DFT results

Q: What does DFT (r2SCAN) give for the Sb_Pb defect in CaPb4S5 in No. 87 (1 out of 12)?
A: The calculated widest DOS gap near the Fermi level EF is 1.291 eV and the calculated E_gap (HOMO-LUMO) is 0.000 eV.

Q: What does DD-RSH-CAM give for the Si_Mg× defect in Mg6SiO8 in No. 225 (periodic cell with 60 atoms) (remark: doubtful)?
A: The calculated widest DOS gap near the Fermi level EF is 4.769 eV.

Q: What does hybrid DFT (HSE06) give for the v_Cd× defect in CdSnWO6 in No. 102 (periodic cell with 36 atoms) (remark: doubtful: the run may have ended in a false, metastable or unconverged electronic or spin state)?
A: The calculated widest DOS gap near the Fermi level EF is 1.888 eV and the calculated E_gap (HOMO-LUMO) is 0.000 eV.

Q: What does DFT-PBEsol give for the Ge_B defect in AlBNP in No. 156 (1 out of 9)?
A: The calculated widest DOS gap near the Fermi level EF is 1.080 eV and the calculated E_gap (HOMO-LUMO) is 0.000 eV.

Task: estimate the DFT (LDA) result for the Cd_In defect (site 2 of 3) in In3Al3P5As in No. 1 (1 out of 6).
Answer: calculated widest DOS gap near the Fermi level EF 1.137 eV and calculated E_gap (HOMO-LUMO) 0.000 eV

Task: estimate the hybrid DFT (HSE06) result for the Se_In× defect in a sheet of InSbSSe2 (periodic cell with 35 atoms).
Answer: calculated widest DOS gap near the Fermi level EF 0.795 eV, calculated E_gap (HOMO-LUMO) 0.795 eV, total spin moment per cell 1 μB and highest spin moment of any atom 0.197 μB

Task: estimate the hybrid DFT (HSE06) result for the P_S defect (site 1 of 2) in Cu2CdSiS3Te in No. 8 (1 out of 12).
Answer: calculated widest DOS gap near the Fermi level EF 1.277 eV and calculated E_gap (HOMO-LUMO) 0.000 eV

Q: What does hybrid DFT (HSE06) give for the v_Br× defect (site 1 of 3) in K2CuBr3 in No. 62 (periodic cell with 48 atoms)?
A: The calculated widest DOS gap near the Fermi level EF is 2.066 eV, the calculated E_gap (HOMO-LUMO) is 0.952 eV, the total spin moment per cell is 1 μB and the highest spin moment of any atom is 0.173 μB.

Q: What does GW (G0W0 from r2SCAN) give for Au substituting for Si (site 3 of 3) in HP2-SiS2 in P21/c (1 in 12)?
A: The calculated widest DOS gap near the Fermi level EF is 2.520 eV and the calculated E_gap (HOMO-LUMO) is 1.445 eV.

Q: What does r2SCAN+D3(BJ)-ATM give for the v_Cu× defect in Sr3Sc2Cu2O5Se2 in No. 139 (periodic cell with 28 atoms)?
A: The calculated widest DOS gap near the Fermi level EF is 2.616 eV and the calculated E_gap (HOMO-LUMO) is 0.000 eV.
Measurements on undoped Sr3Sc2Cu2O5Se2 (I4/mmm) find a band gap of 2.9 eV.

Q: What does hybrid DFT (HSE06) give for the Cs_K defect in KCa2O6I in No. 146 (1 out of 4)?
A: The calculated widest DOS gap near the Fermi level EF is 4.486 eV and the calculated E_gap (HOMO-LUMO) is 4.486 eV.

Task: estimate the SOGGA11 result for the Ga_Si defect (site 3 of 8) in 24R-SiC (Ga doping level: 3.12%).
Answer: calculated widest DOS gap near the Fermi level EF 1.405 eV and calculated E_gap (HOMO-LUMO) 0.000 eV
Experiment gives undoped SiC (24-layer polytype, R3m) a band gap of 2.73 eV (optical).

Q: What does DD-PBE0 give for the v_H× defect (2-fold site) in BaCa2Ti2H14 in No. 139 (periodic cell with 38 atoms)?
A: The calculated widest DOS gap near the Fermi level EF is 1.825 eV, the calculated E_gap (HOMO-LUMO) is 1.825 eV, the total spin moment per cell is 1 μB and the highest spin moment of any atom is 0.507 μB.

Task: estimate the mBJ result for Al7P4As3 in No. 5.
Answer: calculated widest DOS gap near the Fermi level EF 2.258 eV and calculated E_gap (HOMO-LUMO) 2.258 eV

Q: What does DFT-PBEsol give for Ga12Al9GeP20 in P3?
A: The calculated widest DOS gap near the Fermi level EF is 1.291 eV and the calculated E_gap (HOMO-LUMO) is 0.000 eV.

Q: What does DFT-PBEsol give for a neutral P vacancy in BaCuPS4 in I-4 (28-atom cell)?
A: The calculated widest DOS gap near the Fermi level EF is 1.581 eV and the calculated E_gap (HOMO-LUMO) is 0.035 eV.

Q: What does r2SCAN-L give for the Se_P defect in CsRbAuP in No. 11 (1 out of 8)?
A: The calculated widest DOS gap near the Fermi level EF is 0.864 eV and the calculated E_gap (HOMO-LUMO) is 0.000 eV.

Q: What does DFT (r2SCAN) give for the v_O× defect (next to 2 Sb and 1 Sc) in ScSbO4 in No. 15 (periodic cell with 24 atoms)?
A: The calculated widest DOS gap near the Fermi level EF is 2.519 eV and the calculated E_gap (HOMO-LUMO) is 2.519 eV.

Task: estimate the optB88-vdW result for chalcopyrite MgSiAs2.
Answer: calculated widest DOS gap near the Fermi level EF 1.546 eV and calculated E_gap (HOMO-LUMO) 1.546 eV
Experimentally, it has an optical gap of 1.83 eV (at an unstated temperature).

Q: What does DFT-PBEsol give for RbNbS3 in No. 8?
A: The calculated widest DOS gap near the Fermi level EF is 0.962 eV and the calculated E_gap (HOMO-LUMO) is 0.962 eV.

Q: What does hybrid DFT (HSE06) give for Ra2MnF6 in P-3m1?
A: The calculated widest DOS gap near the Fermi level EF is 5.274 eV, the calculated E_gap (HOMO-LUMO) is 5.274 eV and the highest spin moment of any atom is 4.628 μB.

Q: What does hybrid DFT (HSE06) give for the v_As× defect (next to 4 Ga) in In3Ga2As2Sb3 in No. 44 (periodic cell with 30 atoms)?
A: The calculated widest DOS gap near the Fermi level EF is 0.510 eV and the calculated E_gap (HOMO-LUMO) is 0.000 eV.

Q: What does DD-RSH-CAM give for the Zn_Mg defect in Mg2AgAlS4 in No. 121 (1 out of 10)?
A: The calculated widest DOS gap near the Fermi level EF is 4.341 eV and the calculated E_gap (HOMO-LUMO) is 4.341 eV.

Task: estimate the evGW@r2SCAN result for the Mo_Ta defect in B-Ta2O5 in No. 15 (Mo doping level: 25%) (remark: doubtful).
Answer: calculated widest DOS gap near the Fermi level EF 2.071 eV
Measurements on undoped Ta2O5 (phase not stated) find a band gap of 3.9 eV.